HfPtBiKO6 (R3) by HSE -> calculated least direct gap 3.56 eV
NiMn6Ca3As6 (P1) by r²SCAN+rVV10 -> calculated least direct gap 0.62 eV
CuSrOCl2 (C2/c) by r²SCAN -> calculated least direct gap 1.26 eV
SnZn2ON2 (Cmc21) by HSE -> calculated least direct gap 1.57 eV
RuBaO4 (I-42m) by r²SCAN -> calculated least direct gap 1.18 eV
TlB3O6 (C2) by HSE -> calculated least direct gap 3.61 eV
CsCoCl4 (P21/c) by r²SCAN+U+rVV10 -> calculated least direct gap 0.73 eV
MnRbSb (P4/nmm) by r²SCAN+rVV10 -> calculated least direct gap 1.28 eV
lithium tetrahydrogallate (LiGaH4) (Cmcm) by HSE -> calculated least direct gap 6.29 eV
β-ThNa2F6 by PBE0 -> calculated least direct gap 9.88 eV, density 5.41 g/cm³, energy above competing phases -25 meV/atom
Lu2TlFrSe4 (R-3m) by HSEsol -> calculated least direct gap 2.21 eV, density 7.81 g/cm³, energy above competing phases 2 meV/atom
chalcopyrite BeSiAs2 by HSE -> calculated least direct gap 1.66 eV
GeCl (P-3m1) by HSE -> calculated least direct gap 1.16 eV
cobalt(II) pyrovanadate (Co2V2O7) (C2/m) by r²SCAN+U -> calculated least direct gap 1.54 eV
Li2GeTeO6 (R3) by GGA-PBE -> calculated least direct gap 1.87 eV [experiment: band gap = 4.65 eV (powder, diffuse reflectance)]
TiPb3O6 (R3) by HSE -> calculated least direct gap 2.91 eV, density 6.65 g/cm³, energy above competing phases 57 meV/atom
CrMg2CuSe4 (Cmmm) by r²SCAN+rVV10 -> calculated least direct gap 0.99 eV
orthorhombic indium orthovanadate by HSE -> calculated least direct gap 4.71 eV
sinoite (disilicon dinitride oxide) by HSE -> calculated least direct gap 6.61 eV
scheelite europium orthoarsenate by r²SCAN -> calculated least direct gap 0.36 eV
skutterudite iridium triphosphide by HSE -> calculated least direct gap 1.07 eV
Cs2PdI2Cl4 (I4/mmm) by HSE -> calculated least direct gap 2.20 eV, density 4.05 g/cm³, energy above competing phases 20 meV/atom
Pb2OICl (Cmme) by HSE -> calculated least direct gap 3.20 eV
Pb2Cs2S3 (C2) by HSE -> calculated least direct gap 2.45 eV
SnNa2S3 (Cc) by HSE -> calculated least direct gap 2.91 eV
Rb2CaFeF6 (Immm) by r²SCAN+U -> calculated least direct gap 3.38 eV
Cs5MnO4 (P-1) by r²SCAN -> calculated least direct gap 1.08 eV
magnesium hexafluorostannate (MgSnF6) (R-3) by HSE -> calculated least direct gap 7.80 eV
Fe5Li2S8 (P1) by r²SCAN -> calculated least direct gap 0.57 eV
CoAsS3 (Pnma) by HSE -> calculated least direct gap 1.67 eV
Mo2PbRb2O8 (R-3m) by HSE -> calculated least direct gap 4.70 eV
BiLi3F6 (P63/m) by HSEsol -> calculated least direct gap 6.74 eV, calculated band gap with spin-orbit coupling 5.18 eV, density 4.78 g/cm³, energy above competing phases 65 meV/atom